- bct tin (space group I4/mmm, tetragonal): GFN1-xTB (tight binding) volume 19.8 Å³ per atom [measured: volume = 29.51 Å³/atom (diffraction)]
- Ta2Cr2AlC3 (space group P63/mmc), -1% biaxial strain in the (0001) plane: DFT (PBEsol) volume 11.1 Å³ per atom
- SeO2Cl2 (space group Fdd2, orthorhombic), at 2 GPa: BLYP+D3(BJ) (remark: doubtful: it relaxed to a cell whose proportions differ from the given one's by over 8%) volume 19.7 Å³ per atom
- Mg2IrRhZn4 (space group Amm2, orthorhombic): DFT (PBEsol) volume 16.0 Å³ per atom
- orthorhombic iron diselenide: r2SCAN+rVV10 volume 16.3 Å³ per atom [measured: volume = 16.51 Å³/atom (148 K, diffraction)]
- Ta4Nb7 (space group P-1, triclinic), biaxial ε∥ = -1%, (001) plane: r2SCAN meta-GGA volume 17.9 Å³ per atom
- SnZnO2 (space group P21/m, monoclinic), at 15 GPa: r2SCAN+D3(BJ) volume 12.5 Å³ per atom
- TiNi4Pt5 (space group P4/mmm, tetragonal): PET-OMat-S (machine-learned potential) volume 13.7 Å³ per atom
- C6H12AgN2O8 (space group P-1, triclinic): r2SCAN+D3(BJ) volume 9.1 Å³ per atom
- Si7GeSn6 (space group Imm2, orthorhombic), at 2 GPa: DFT (PBEsol) volume 25.2 Å³ per atom
- V8CrMo3 (space group C2/m, monoclinic), biaxial ε∥ = +1%, (100) plane: DFT (PBEsol) volume 13.5 Å³ per atom
- MgCePd2P2 (space group P-3m1, trigonal): DFT (PBEsol) volume 17.0 Å³ per atom
- La2AgHg (space group Fm-3m, cubic): DFT (PBEsol) volume 27.4 Å³ per atom
- Pb7SnSe8 (space group Fm-3m): MACE-MPA-0 (machine-learned potential) volume 29.9 Å³ per atom
- K4CuP2 (space group R-3m, rhombohedral): PET-OMat-S (machine-learned potential) volume 34.0 Å³ per atom
- SiAsS3 (space group C2/m, monoclinic): vdW-DF-cx volume 22.2 Å³ per atom